First-principles data

formula	symmetry	system	expt.	theory	remark	result
Cs2AuGaH6	No. 8	-	-	PET-OMat-S (machine-learned potential)	doubtful: it relaxed to a cell whose proportions differ from the given one's by over 8%	min. optical phonon freq. at Γ (imag. as negative) 29.70 cm⁻¹
FeNi7	No. 225	on the lattice of FePd7	-	r2SCAN	-	min. optical phonon freq. at Γ (imag. as negative) 83.44 cm⁻¹
nitratine (NaNO3)	No. 167	-	a = 5.07, c = 16.822 Å, density = 2.257 g/cm³ (trigonal)	PBEsol	-	unit cell dimension a 5.117 Å; lattice constant c 16.55 Å; density ρ 2.257 g/cm³; ⟨dNN⟩ 1.487 Å
AgAu	No. 51	-	-	N12	-	min. optical phonon freq. at Γ (imag. as negative) 59.99 cm⁻¹